Computed values

## CdZnSeTe (space group Pmm2), (100) biaxial strain, ε = -1.6%
DFT (PBE) results
lowest Γ-point phonon frequency excluding acoustic modes (imaginary reported as negative): 44.83 cm^-1

## TaSi3C4 (space group Cm), +1.5% biaxial strain in the (100) plane, other dimensions held
DFT (PBE) results
computed bandgap: 0.00 eV

## Mg<sub>3</sub>Bi<sub>2</sub> (magnesium bismuthide) (space group Pn-3m)
PET-OMAD-S (machine-learned potential) results
E<sub>form</sub>: -0.11 eV atom⁻¹
measured: Mg3Bi2 (La2O3 type (D5_2), P-3m1): formation enthalpy -155 kJ/mol (298 K)

## W<sub>2</sub>S<sub>3</sub>Se (space group P-6m2), P-6m2-type order, 20% pairs of dissimilar atoms
r2SCAN+D3(BJ) results
E<sub>form</sub>: -0.88 eV atom⁻¹

## TiCl4 (space group P2/c)
PBE+D3(BJ) results
remark: doubtful
reciprocal of the direction-averaged inverse hole effective mass: 1.326 m_e

## PtCu<sub>3</sub>Al<sub>6</sub> (space group Pm)
DFT (PBEsol) results
E<sub>form</sub>: -0.39 eV atom⁻¹

## BaMg<sub>2</sub>P<sub>2</sub> (space group P-3m1)
RPBE results
E<sub>form</sub>: -0.92 eV atom⁻¹

## CsRbMnO<sub>3</sub> (space group Cmce)
PBE+U results
a-axis length: 6.093 angstrom
unit-cell parameter b: 12.24 angstrom
lattice parameter c: 14.16 angstrom

## Ti4V3N7 (space group C2/m), -1% uniaxial strain along [100]
DFT (PBEsol) results
cell volume per atom: 8.9 Å3/atom

## SnO<sub>2</sub> (tin dioxide) (space group P4<sub>2</sub>/nmc)
HSE03 results
computed E<sub>g</sub>^dir: 2.394 eV
measured: SnO2 (P42/mnm): band gap 3.59 eV

## Co<sub>2</sub>NiSi<sub>6</sub> (space group I4/mmm)
AM05 results
DOS within ~0.2 eV of E<sub>F</sub>: 0.253 states/eV per atom

## WTe<sub>2</sub> (tungsten ditelluride), ultrathin sheet
revPBE results
average two-dimensional elastic modulus E<sub>2D</sub>: 83.47 N/m

## NbTaSi (space group Ima2)
r2SCAN meta-GGA results
cell volume per atom: 16.2 Å3/atom

## CdSnO2 (space group I4mm)
HSE06@PBE results
computed bandgap: 1.21 eV

## Sn3Ge5 (space group Pm)
DFT (PBE) results
DOS within ~0.2 eV of E<sub>F</sub>: 0.109 states/eV per atom

## AgAlPt2F12 (space group No. 2)
PET-MAD-S 1.6 (machine-learned potential) results
remark: without LO-TO splitting
highest phonon wavenumber at q = 0 (without LO–TO splitting): 631 cm^-1